CrB-type scandium monosilicide / r2SCAN meta-GGA / a-axis length 3.992 Å / cell length b 9.892 Å / length of lattice vector c 3.663 Å; vs experiment: a = 3.988, b = 9.882, c = 3.659 Å (powder, experimental cell quoted from ICSD 42946, on the paper's own axes)